Compound	Space group	System	Functional	Remark	Calculated minimum direct band gap [eV]	observed
SnBe2GeAs4	I-4	under biaxial strain of -1% in the (001) plane	mBEEF	-	1.363	-
Zn5CdS4Te2	P3m1	-	r2SCANh	-	1.208	-
CuLiP2	C2/m	in the unit cell of LiAuP2	sX-LDA	-	1.749	-
Ba2H3Cl	P-3m1	-	hybrid DFT (HSE06)	-	3.492	-
ScSbO4	Cmmm	+1.6% uniaxial strain along [010]	hybrid DFT (HSE06)	-	3.407	-
Bi2Be2LiK	P-3m1	-	DFT (r2SCAN)	-	0.751	-
Li2Ba2ZrS5	C2/m	+1% biaxial strain in the (001) plane	TASK	-	2.213	-
Lu4Ba3O9	R3	+2.25% shear, axes [1-100] and [0001]	HISS+SOC	-	5.695	unstrained Lu4Ba3O9 (R3): band gap = 5.64 eV (powder, diffuse reflectance)
AgCNS	R3m	+1.5% [1-100] uniaxial strain, lateral dimensions fixed	hybrid DFT (HSE06)	-	3.784	-
AlGa2N3	P3m1	-	QSGW	-	4.534	AlGa2N3 (alloy, P63mc): band gap = 4.09 eV (film, photoluminescence peak)
InCdSbSe	R3m	-	hybrid DFT (HSE06)	-	0.417	-
PdSiS3	C2/m	-2.25% [010] uniaxial strain, lateral dimensions fixed	Hartree-Fock	-	9.887	-
GaAl2P3	I-4m2	at 1 GPa	DFT-LDA	-	1.702	-
POF	Pna21	-	GW (G0W0 from PBEsol)	-	6.238	-
BaGeF6	R-3m	-	hybrid DFT (HSE06)	-	8.507	-
Ruddlesden-Popper barium orthostannate	I4/mmm	-	AM05	-	3.156	-
Mg6CdS7	R3m	-	DD-RSH-CAM	-	4.338	-
SnGeSiO6	P312	-	LAK	-	3.202	-
LiNbIrTl	F-43m	-	BEEF-vdW	-	0.979	-
Cd2SiTe4	I-42m	-	hybrid DFT (HSE06)	-	2.380	-
Ga4InP5	R3m	-	hybrid DFT (HSE06)	-	2.012	-
ZnHg2CdS4	P3m1	-	CAM-B3LYP	-	3.775	-
Sn2TiSe6	C2/m	under biaxial strain of -3% in the (001) plane, other dimensions fixed	hybrid DFT (HSE06)	doubtful	0.896	-
Na2PdClBr3	Amm2	-	GW (G0W0 from r2SCAN)	-	3.070	-
GeSi7	P-43m	+1.2% uniaxial strain along [111]	B1WC	-	1.016	-
TlCl2Br	Cm	-	r2SCAN+D3(BJ)	-	2.193	-
zinc-blende ZnTe	-	-	DD-RSH-CAM	-	2.413	band gap = 2.2 eV (sphalerite)
PtNaPS4	I4/mcm	at p = 1.5 GPa	DFT (r2SCAN)	-	1.913	-
Sc2CdSeTe3	P1	-	DFT (r2SCAN)	-	2.006	-
Ga2TeS	R3m	at p = 1 GPa	HSE06+D3(BJ)	-	1.165	-
BaAuNaSe2	P2/c	in the unit cell of NaAuPbSe2	revTPSS	-	2.441	-
GaBaCsCl6	P312	-	N12-SX	-	5.039	-